DFT results

PBEsol predicts that SnAg₂Au [P3m1, trigonal] has an elastic constant C44 of -3.09 GPa, a Drude plasma energy (mean over directions) of 8.411 eV, a Drude plasma energy (in the basal plane) of 8.829 eV, a Drude plasma energy (along c) of 7.505 eV, a resistivity times mean free path, ρλ (mean over directions) of 9.057 10⁻¹⁶ Ω m² and a resistivity times mean free path, ρλ (in the basal plane) of 8.118 10⁻¹⁶ Ω m².
PBEsol+SOC predicts that Ru₂TbB₂ [I4/mmm, tetragonal] has a density of states within about 0.2 eV of the Fermi level of 1.682 states/eV per atom, a largest spin moment on one atom of 5.758 μB and a largest orbital moment on one atom, in size of 1.476 μB.
r²SCAN+D3(BJ) predicts that SnMg₂O₄ [Cmc2₁, orthorhombic] (at 5 GPa) has a static dielectric constant of 13.9. When SnMg2O4 (alloy, Fd-3m) at ambient pressure is measured, the static permittivity is 7.6 (microwave cavity).
r2SCAN predicts that AgAl3 [Cmcm] has a density of states within about 0.2 eV of the Fermi level of 0.345 states/eV per atom, a shear modulus (Hill average) of 27.33 GPa, a Young's modulus (Hill average) of 74.83 GPa, a Poisson's ratio (Hill average) of 0.369, a longitudinal speed of sound in a polycrystal of 5.240 km/s and a transverse speed of sound in a polycrystal of 2.386 km/s.
r2SCAN gives Sr6Bi3IBr2 [C2/m] (+1.5% biaxial strain in the (001) plane) (remark: without LO-TO splitting) a highest zone-center phonon of 131 cm⁻¹.
PBEsol predicts that LiRbSe [P4/nmm, tetragonal] has a volume of 25.7 Å³ per atom.
PBEsol predicts that K2Rb2SeTe [R3m] has a formation energy of -1.02 eV per atom.
SevenNet-0 (machine-learned potential) gives InLuCsF₇ [Amm2, orthorhombic] a bulk modulus of 72 GPa.
PBEsol predicts that InNb₂C [R3m, rhombohedral] has a lowest optical phonon at the zone centre (negative if imaginary) of 87.41 cm⁻¹.
SevenNet-0 (machine-learned potential) gives Ni₂V [Cmcm, orthorhombic] (remark: without LO-TO splitting) a highest zone-center phonon of 284 cm⁻¹.
PBEsol gives alpha-B [R-3m] (at 7.5 GPa) a volume of 6.9 Å³ per atom. Experimentally, B (R-3m) at ambient pressure has a volume of 7.32 Å³/atom (diffraction).
PBEsol gives GaAl3PAs3 [Amm2] (+1.5% biaxial strain in the (001) plane) (remark: without LO-TO splitting) a highest zone-center phonon of 397 cm⁻¹.
rev-vdW-DF2 predicts that ordered Sr₀.₅Ca₀.₅RuSi [P4mm, tetragonal] has a density of states within about 0.4 eV of the Fermi level of 0.449 states/eV per atom.
MS-B86bl predicts that Sc2GaAl [Fm-3m] has a volume of 19.3 Å³ per atom.
r2SCAN predicts that InGaBP3 [P63mc] (-1% biaxial strain in the (0001) plane) has an energy relative to the unstrained cell of 2.252 meV/atom and a mean in-plane stress, positive in tension of -1.927 GPa.
PBEsol gives Sn3Pb2Si3 [P3m1] (-0.5% biaxial strain in the (10-10) plane) (remark: without LO-TO splitting) a highest zone-center phonon of 320 cm⁻¹.